Computed values

As measured, MgMoO4 (C2/m) has a volume of 13.23 Å³/atom (293 K, diffraction). BEEF-vdW predicts that MgMoO4 (P21/c) has a volume of 27.3 Å^3/atom.

r²SCAN0 gives KTlSn2Br6 (R3) (remark: doubtful: it relaxed to a cell whose proportions differ from the given one's by over 8%) a volume of 39.2 Å^3/atom.

SevenNet-l3i5 (machine-learned potential) predicts that YMoSn (P4/nmm) (remark: doubtful: it relaxed to a cell whose proportions differ from the given one's by over 8%) has a volume of 23.3 Å^3/atom.

r²SCAN predicts that V3Ta2TiC6 (P4mm) has a volume of 10.0 Å^3/atom.

PBEsol predicts that Ti₃Nb (Cmcm) has a volume of 16.8 Å^3/atom.

PET-OMAD-S (machine-learned potential) gives Ga₃N₂As (I4̄m2) a volume of 14.5 Å^3/atom.

vdW-DF-cx predicts that CsMg₄PAs₂ (P4/mmm) (4.5 GPa) has a volume of 23.3 Å^3/atom.

In experiments on unstrained GaS (P63/mmc), the volume is 21.57 Å³/atom (diffraction). vdW-DF-C09 predicts that β-GaS (P6₃/mmc) (+0.75% uniaxial deformation along [0001]) has a volume of 21.6 Å^3/atom.

PET-OMAD-S (machine-learned potential) predicts that Mg₃Ge₂CN₆ (C2/m) has a volume of 12.1 Å^3/atom.

HISS predicts that Sn₂Cd₃SSe₄ (R3m) has a volume of 24.0 Å^3/atom.

rMS-RPBEl predicts that YScCu₂Ga₂ (P3̄m1) (3 GPa) has a volume of 17.5 Å^3/atom.

PBEsol predicts that SrCaPt₃Zn (R3m) has a volume of 18.7 Å^3/atom.

PBEsol gives Y₂Mn₃NiGe₄ (C222) a volume of 16.0 Å^3/atom.

r²SCAN predicts that MoP2 (C2/m) (at 9 GPa) has a volume of 14.0 Å^3/atom.

SOGGA gives MgZnCdO₃ (P1) a volume of 13.1 Å^3/atom.

optB88-vdW predicts that PtCl2Br2 (P2/m) has a volume of 24.6 Å^3/atom.

r²SCAN gives CoAl7 (P2/m) a volume of 14.7 Å^3/atom.

MEAM (force field) predicts that Ti₃Pd₅ (P4/mmm) (+1.6% (110) biaxial strain) has a volume of 15.5 Å^3/atom.

r²SCAN gives SrCaCdAsSb (Cmc2₁) a volume of 29.6 Å^3/atom.

MACE-MPA-0 (machine-learned potential) gives MgBiO₃ (R3̄) (-1% (101̄0) biaxial strain) a volume of 13.8 Å^3/atom.

PBEsol predicts that Na₂Ga₂Se₃Te (C2) has a volume of 27.6 Å^3/atom.

As measured, unstrained MnRh (Pm-3m) has a volume of 14.10 Å³/atom (diffraction). CHGNet 0.3.0 (machine-learned potential) predicts that MnRh (Pm3̄m) (+0.8% (110) biaxial strain) has a volume of 14.1 Å^3/atom.

r²SCAN predicts that InAu₂AsS₄ (P1) (6 GPa) has a volume of 20.1 Å^3/atom.

MACE-MPA-0 (machine-learned potential) gives Ga3BP4 (R3m) (at 10 GPa) a volume of 16.8 Å^3/atom.

r²SCAN+SOC predicts that Y3Au2Ga (P4/mmm) (+1.5% uniaxial strain along [100]) has a volume of 23.0 Å^3/atom.

PBEsol predicts that HfIr2Ga (I4/mmm) has a volume of 15.4 Å^3/atom.

Measurements on BaZn2P2 (I4/mmm) find a volume of 21.37 Å³/atom (diffraction). PBEsol gives ThCr2Si2-type BaZn₂P₂ a volume of 20.4 Å^3/atom.

PBEsol gives HfZr₃H₈ (I4/mmm) a volume of 8.8 Å^3/atom.

PBEsol predicts that IrSbP (P2₁/c) (-1.5% (001) biaxial strain) has a volume of 18.0 Å^3/atom.

Experiment gives PtO (P42/mmc) a volume of 12.34 Å³/atom (diffraction). r²SCAN predicts that tetragonal PtO has a volume of 13.0 Å^3/atom.

WC predicts that Li2CdSiSe3Te (Cm) has a volume of 25.2 Å^3/atom.

PET-OMat-S (machine-learned potential) predicts that Ba₃SrZn₂P₂Sb₂ (Pm) has a volume of 33.7 Å^3/atom.